First-principles data

With DFT-r2SCAN, we obtain for a neutral Sn monovacancy (V(Sn)) (4-fold site) in Sn₃Rh₄Ca₂Sb in P4̄m2, no. 115 (30-atom cell) an electronic DOS in a window of about ±0.4 eV centered on the Fermi energy of 0.502 states/eV per atom.
Calculations on CuBaSi (001) in P2₁3, no. 198 (9.8 Å film) with DFT-r2SCAN yield an electronic DOS in a window of about ±0.2 eV centered on the Fermi energy of 0.567 states/eV per atom.
With WC, we obtain for Ti in P6/mmm an electronic DOS in a window of about ±0.4 eV centered on the Fermi energy of 1.190 states/eV per atom.
With PET-OMAD-S (machine-learned potential), we obtain for HfBa₂Se₄ (100) in I4/mmm, no. 139 (10.2 Å film) a γ_surf of 0.36 J/m^2.
With HISS, we obtain for the (11-20) surface of CoPdNi2 in P3m1 (7.7 Å film) a theoretical VBM–CBM gap of 0.00 eV.
Calculations on Ir₅VNb₄ (101) in P4/mmm, no. 123 (11.2 Å film) with DFT-PBEsol yield a γ_surf of 3.06 J/m^2.
With optB86b-vdW, we obtain for MgGa2 in P63/mmc an electronic DOS in a window of about ±0.2 eV centered on the Fermi energy of 0.271 states/eV per atom.
Experiment gives bulk HfS2 (1T, CdI2-type, P-3m1) a band gap of 1.99 eV (300 K, optical absorption). With r2SCAN+D3(BJ), we obtain for a free-standing 2D crystal of hafnium disulfide in R3̄m, no. 166 (3 layers) a theoretical VBM–CBM gap of 1.45 eV.
Calculations on a neutral As monovacancy (V(As)) (next to 3 Ga and 1 In) in Ga₃InAs₃Sb in Pm, no. 6 (32-atom cell, from the pure elements) with DFT-PBEsol yield an E_form of 2.54 eV.
Calculations on AgSn2TeSe3 in R-3m with HSE12s yield an electronic DOS in a window of about ±0.4 eV centered on the Fermi energy of 0.360 states/eV per atom.
With DFT-HSE06, we obtain for Cu₂Pd₇ in C2/m, no. 12 an E_f of -0.11 eV/atom.
With PET-OMat-S (machine-learned potential), we obtain for Hg₂CdS₃ (010) in Imm2, no. 44 (12.4 Å film) a γ_surf of 0.18 J/m^2.
With PBEsol+SOC, we obtain for a neutral Bi vacancy in Ba2CuBiO6 in I4/mmm (40-atom cell) (remark: doubtful: the moment doesn't fit the electron count, so bands are partly filled on this k-mesh) a net μ_spin per cell of 2.412 μ_B, a largest atomic spin magnetic moment of 0.311 μ_B and a largest orbital moment magnitude on any atom of 0.007 μ_B.
With DFT (LDA), we obtain for AlAg₄Cu₄ in Cm, no. 8 an electronic DOS in a window of about ±0.4 eV centered on the Fermi energy of 0.305 states/eV per atom.
Calculations on the (11-20) surface of Zr3VIn2C2 in P3m1 (6.5 Å film) with DFT-PBEsol yield a vacuum work function of 3.35 eV.
With DFT-r2SCAN, we obtain for a substitutional Fe impurity at the vanadium site (Fe(V)) (8-fold site) in Ru₅V₃ in Pbam, no. 55 (1 in 12) a unit-cell edge length a of 5.210 angstrom, a b of 10.05 angstrom, a lattice parameter c of 4.098 angstrom, an average distance from the dopant site to its 8 nearest neighbors of 2.510 angstrom and a volumetric strain based on volume per atom of -0.273 %.
Calculations on AlNiSc₂ in P4/mmm, no. 123 with DFT-r2SCAN yield a unit-cell edge length a of 3.241 angstrom, a lattice parameter c of 6.653 angstrom, a mass per unit volume of 4.172 g/cc, an average nearest-neighbor distance of 2.788 angstrom and a shortest nearest-neighbor distance of 2.740 angstrom.
Calculations on a free-standing 2D crystal of CrTlO₂Cl₂ in Pmm2, no. 25 (1 layer) with DFT-r2SCAN yield a largest atomic spin magnetic moment of 2.918 μ_B.
Calculations on a substitutional N impurity at the C site (N(C)) (3-fold site) in Cr₂Y₂C₃ in C2/m, no. 12 (1 in 12) with r2SCAN+rVV10 yield a substitution energy E_sub of -1.56 eV.
With DFT-PBEsol, we obtain for Ni₅Co₄ (100) in I4/mmm, no. 139 (3.7 Å film) a γ_surf of 2.79 J/m^2.
Calculations on a neutral Au vacancy (site 3 of 3) in Ba2Au4Ga3Sn in P-4m2 (30-atom cell) with DFT (LDA) yield an electronic DOS in a window of about ±0.4 eV centered on the Fermi energy of 0.513 states/eV per atom.
With mTASK, we obtain for a free-standing 2D crystal of Pt₂Se₃Te in C2/m, no. 12 (3 layers) an EA of 4.18 eV.
With DFT-HSE06, we obtain for a substitutional In impurity at the Cu site (In(Cu)) (site 2 of 2) in famatinite Cu₃SbS₄ in I4̄2m, no. 121 (1 in 12) (remark: doubtful: it includes the strain energy of another functional's geometry) a substitution energy E_sub of 0.86 eV.
When ZnSnAs2 (I-42d) is measured, the formation enthalpy is -58.6 kJ/mol. With DFT-HSE06, we obtain for chalcopyrite zinc tin arsenide in I4̄2d, no. 122 an E_f of -0.28 eV/atom.